First-principles data

Pb2SeS in P4/mmm by r2SCAN meta-GGA -> Debye temperature derived from elastic moduli 214.3 K
GaAs (gallium(III) arsenide), (110) surface slab, about 10 Å thick, with antimony in place of the outermost arsenic by DFT (PBEsol) -> mean nearest-neighbour (NN) spacing 2.462 Å, thickness between the outermost atoms 8.949 Å, substituent–host nearest-neighbor distance in the film 2.570 Å
β-BaZn2As2 in I4/mmm, (101) surface plane, 7.8 Å slab by DFT (PBEsol) -> theoretical band-gap energy 0.61 eV; vs experiment: bulk BaZn2As2 (tetragonal ThCr2Si2-type (beta), I4/mmm): band gap = 0.23 eV (ceramic, four-probe dc conductivity)
wurtzite indium(III) antimonide in P63mc, (11-20) surface plane, 4.6 Å slab by r2SCAN meta-GGA -> mean nearest-neighbour (NN) spacing 2.788 Å, film thickness measured between the outermost atomic centers 2.911 Å, min. internuclear distance 2.788 Å
LaSe (lanthanum monoselenide), (110) surface slab, slab thickness of about 8 Å by DFT (PBEsol) -> E_vac − E_F 2.56 eV
calcium magnesium oxide (CaMgO4) in P21/c, (001) surface plane, 10.3 Å slab by DFT (PBEsol) -> ionization energy 4.57 eV
SnGeSi2O8 in Immm, neutral O vacancy (V_O) (next to 2 Si), vs. pure elements, 36 atoms/cell by DFT (PBEsol) -> E_form 3.89 eV
scandium gallium nitride (Sc5GaN6) in P2/m by DFT (PBE) -> a 5.513 Å, b-axis length 3.169 Å, c-axis length 7.752 Å, crystallographic density D_x 4.643 g/cm^3, mean nearest-neighbour (NN) spacing 2.222 Å, mean Ga–neighbor distance (6 nearest neighbors) 2.225 Å
ZrN (zirconium mononitride), (10-10) surface slab, about 8 Å thick, with phosphorus in place of the outermost nitrogen by DFT (PBEsol) -> E_vac − E_F 4.88 eV
Sc2Ge2S5 in P-3m1 by rev-vdW-DF2 -> a 3.761 Å, c-axis length 15.18 Å
W2GeSi3 in Amm2, neutral Ge-on-Si antisite defect (Ge_Si) (next to 3 Ge, 2 Si and 5 W), vs. pure elements, 36 atoms/cell by rVV10 (remark: doubtful: it includes the strain energy of another functional's geometry) -> E_form 0.79 eV
gallium vanadium telluride (GaVTe4) in P2/m, neutral Te vacancy (Vac_Te) (next to 2 Ga and 1 V), 24-atom simulation cell by optB88-vdW -> density of states within about 0.4 eV of the Fermi energy 0.555 states/eV per atom, degree of spin polarisation around E_F -3.78 %, M_tot per cell 0.178 μB, highest spin moment of any atom 1.389 μB
hafnium cobalt nickel silicide (HfCoNiSi2) in I-4m2, (100) surface plane, 5.5 Å slab by DFT (PBEsol) (remark: doubtful: the cell's symmetry or starting geometry may have kept it from a lower structure) -> surface formation energy 2.65 J m-2
magnesium tin oxide (MgSn3O4) in Amm2, atomically thin sheet, number of layers: 2 by MACE-MPA-0+D3(BJ) (machine-learned potential) -> cleavage energy E_cl 0.51 J m-2
HfZrS2Se2 in P3m1, As substituting for S (next to 3 Hf), 1 in 8 by DFT (PBE) (remark: doubtful: it includes the strain energy of another functional's geometry) -> energy of substitution 2.52 eV
GaAl4Sb5 in Imm2, (100) surface, 6.5 Å film by PET-OMAD-S+D3(BJ) (machine-learned potential) -> surface formation energy 0.84 J m-2
ReSTe in I-4m2, Ta dopant on a Re site (Ta_Re), 1 in every 8 substituted by DFT (PBE) -> a 7.194 Å, c-axis length 10.26 Å, doped-site bond distance d_avg, averaged over the 3 nearest neighbours 2.390 Å, per-atom volume change ΔV/V_0 1.111 %
tin titanium oxide (SnTiO4) in I41md, (110) surface plane, 9.5 Å slab by DFT (PBE) -> theoretical band-gap energy 2.28 eV
cesium rubidium tin iodide (CsRb2Sn3I9) in P-3m1 by DFT (PBE) -> m_h* (harmonic average over directions) 0.044 m₀
CuZn in P4/mmm by DFT (PBEsol) -> density of states within about 0.4 eV of the Fermi energy 0.253 states/eV per atom
Pb-Sn compound PbSn in Pmma by PET-OMat-S (machine-learned potential) -> V/N 40.1 Å3/atom
indium gallium oxide (InGa3O6) in Cm by PBE+D4 -> theoretical largest energy gap near the Fermi level 1.585 eV, theoretical electronic gap between occupied and empty levels 1.585 eV; vs experiment: (In0.25Ga0.75)2O3 (alloy): band gap = 4.55 eV (PLD film)
rutile-type silicon dioxide, Ag dopant on a Si site (Ag_Si), 1 in every 8 substituted by DFT (PBEsol) -> a 4.261 Å, c-axis length 2.748 Å, doped-site bond distance d_avg, averaged over the 6 nearest neighbours 1.986 Å, per-atom volume change ΔV/V_0 5.703 %
Na2Be3S4 in P-6m2, neutral S vacancy (3-fold site), 27-atom cell, from the pure elements by PBEsol+D3(BJ) (remark: doubtful: it includes the strain energy of another functional's geometry) -> E_form 5.83 eV
TaMoS2Se2 in Pm, atomically thin sheet, thickness 1 layer by PBE+D3(BJ) -> mean nearest-neighbour (NN) spacing 2.476 Å, thickness between the outermost atoms 3.366 Å, a 3.310 Å, b-axis length 5.726 Å
AgP2SbSe6 in C2, sheet, 2 layers by PBE+D3(BJ) -> ionization energy 5.43 eV
ZrO2 (zirconium dioxide), (100) surface slab, about 10 Å thick, with selenium in place of the outermost oxygen by DFT (PBEsol) -> mean nearest-neighbour (NN) spacing 2.134 Å, thickness between the outermost atoms 11.27 Å, substituent–host nearest-neighbor distance in the film 2.544 Å
Th-Zn compound Th2Zn in I4/mcm, Cd dopant on a Zn site (Cd_Zn), 25% Cd-doped by DFT (PBEsol) -> density of states within about 0.4 eV of the Fermi energy 1.119 states/eV per atom
Ga4AlP2As3 in I-4m2, (100) surface plane, 7.9 Å slab by DFT (PBE) -> ionization energy 5.15 eV
Fe-Pt-Co-Ni compound Fe2Pt8Co5Ni in I-42m by DFT (PBE) -> density of states within about 0.4 eV of the Fermi energy 1.114 states/eV per atom, degree of spin polarisation around E_F -45.28 %, highest spin moment of any atom 2.898 μB, ΔE_mix vs. P-4m2 FePt4Ni3 and P-4m2 FePt4Co3 -0.843 meV atom⁻¹
Cd2TiSnO6 in R3 by DFT-LDA -> CBM effective mass 0.34 m₀
scandium aluminum indium oxide (ScAl2InO6) in R3 by DFT (PBEsol) -> Debye temperature derived from elastic moduli 676.8 K